Compound, Symmetry, Case, Theory, Remark, Result, observed
AlAs, -, "(110) film, approx. thickness 14 Å, Sb instead of the outermost As", PBEsol, -, computed direct band gap 0.890 eV, -
TaWN2, Pmm2, "Cl dopant on a N site (next to 4 Ta and 2 W), substituted fraction x = 1/16", rSCAN, doubtful: it includes the strain energy of another functional's geometry, ΔE_sub 6.22 eV, -
MnO, R-3m, "N dopant on an O site, substituted fraction x = 1/14", LAK, -, computed largest energy gap near the Fermi level 1.969 eV; computed HOMO-LUMO energy gap ΔE_HL 0.000 eV, "undoped MnO (manganosite, Fm-3m): band gap 3.6 eV"
CuMnSb, I-4m2, -, HSE06, -, maximum local spin moment 4.287 Bohr magnetons, "CuMnSb (F-43m): ordered moment 3.8 μB (single crystal, for Mn, single-crystal neutron diffraction at low temperature)"
TiSnS4, Cm, "sheet, number of layers: 1", PBE+D3(BJ), -, formation energy -0.80 eV/atom, -
purple plague (AuAl2), Fm-3m, -, PBEsol, doubtful, DOS near E_F (about ±0.4 eV) 0.337 states/eV per atom, -
lautite (CuAsS), -, -, LDA, doubtful: it includes the strain energy of another functional's geometry, formation energy -0.21 eV/atom, "formation enthalpy -64.3 kJ/mol (at 298 K, by electromotive force measurements)"
HfSn3O8, Pmmm, -, revPBE, -, computed largest energy gap near the Fermi level 1.197 eV; computed HOMO-LUMO energy gap ΔE_HL 1.197 eV, -
ZrTiInN, P-6m2, "(11-20) surface, 6.4 Å film", PBE, -, DOS near E_F (about ±0.2 eV) 0.643 states/eV per atom, -
BiSb3S2Te4, Cm, -, HSE06@PBE, -, computed largest energy gap near the Fermi level 0.663 eV; computed HOMO-LUMO energy gap ΔE_HL 0.663 eV, -
FeCoTe2, P-4m2, -, LDA, -, mean atomic volume 20.1 A^3/atom, -
Ni6AsP2, P-6, -, MACE-MPA-0 (machine-learned potential), -, polycrystalline shear wave velocity 2.318 km s⁻¹; Debye temperature from elastic wave velocities 345.0 K, -
face-centered cubic Zr, -, "(001) facet, film 9.1 angstroms in thickness", PBE, -, average distance from each atom to its closest neighbor 3.090 Å; slab thickness between the outermost nuclei 6.568 Å; minimum interatomic distance 3.090 Å, -
CoSi2, I4/mmm, "neutral C interstitial, (001)-oriented, in-plane biaxial strain of -1.2%, supercell size 24 atoms", PBE, -, DOS near E_F (about ±0.4 eV) 0.225 states/eV per atom, -
CoNiB2, Pmn21, "(100) facet, film 5.9 angstroms in thickness", LDA, -, work function φ 5.47 eV, -
LaNbO4, I41/a, "(001) facet, film 11.5 angstroms in thickness", PBEsol, -, average distance from each atom to its closest neighbor 1.952 Å; slab thickness between the outermost nuclei 10.36 Å; minimum interatomic distance 1.822 Å, -
LiGaSSe, P3m1, "neutral Li vacancy defect, supercell size: 36 atoms", PBE, -, computed largest energy gap near the Fermi level 0.890 eV; computed HOMO-LUMO energy gap ΔE_HL 0.000 eV, -
Ti2HfCN2, P3m1, "P dopant on a N site (next to 3 Hf and 3 Ti), 25% P-doped", WC, -, DOS near E_F (about ±0.4 eV) 0.328 states/eV per atom, -
SnSi4C3Ge2, P3m1, "neutral Si vacancy defect (site 3 of 4), supercell size: 30 atoms", optB88-vdW, -, DOS near E_F (about ±0.4 eV) 0.244 states/eV per atom, -
Ga4Al4N4AsP3, R3m, -, PBE, -, mean atomic volume 16.2 A^3/atom, -
MgZnSi2N4, Pc, "neutral Si vacancy defect (site 2 of 2), pure-element reservoirs, 32-atom supercell", PBEsol+D3, doubtful: it includes the strain energy of another functional's geometry, defect formation enthalpy ΔH_f 11.99 eV, -
PtSeTe, P3m1, -, r2SCAN+D3(BJ), -, DOS near E_F (about ±0.4 eV) 0.280 states/eV per atom, -
MgMnGe, P4/nmm, "(100) facet, film 5.8 angstroms in thickness", PBE, -, DOS near E_F (about ±0.2 eV) 0.675 states/eV per atom; spin polarization ratio near the Fermi energy -2.62 %; maximum local spin moment 2.982 Bohr magnetons, -
NaIn, Pm-3m, "(110) surface, 10.7 Å film", PBE, -, DOS near E_F (about ±0.2 eV) 0.490 states/eV per atom, -
3R-MoSSe, -, "sheet, 3-layer-thick film", r2SCAN+rVV10, doubtful, IP 4.17 eV, -
MnP-type PtGe, Pnma, "(010) surface, 3.7 Å film", PBE, -, work function φ 4.88 eV, -
YScIn2N4, Pmm2, -, PBEsol, -, static dielectric constant ε_0 52.7, -
ordered Hf0.2Zr0.8N, C2/m, "C dopant on a N site (site 1 of 3), substituted fraction x = 1/15", PBEsol, -, DOS near E_F (about ±0.4 eV) 0.312 states/eV per atom, -
D019 YAl3, -, "neutral Y vacancy defect, 24-atom cell, Al-rich growth conditions", PET-OMat-S (machine-learned potential), -, defect formation enthalpy ΔH_f 1.21 eV, -
SrMn2P2, P-3m1, "(11-20) facet, film 5.7 angstroms in thickness", PBEsol, -, average distance from each atom to its closest neighbor 2.373 Å; slab thickness between the outermost nuclei 4.306 Å; minimum interatomic distance 2.195 Å, -
CdZnS2, P3m1, "(11-20) surface, 3.9 Å film", PBEsol, -, average distance from each atom to its closest neighbor 2.295 Å; slab thickness between the outermost nuclei 2.540 Å; minimum interatomic distance 2.243 Å, -
AgYO2, P63/mmc, -, PBE, -, computed largest energy gap near the Fermi level 2.669 eV; computed HOMO-LUMO energy gap ΔE_HL 2.669 eV, -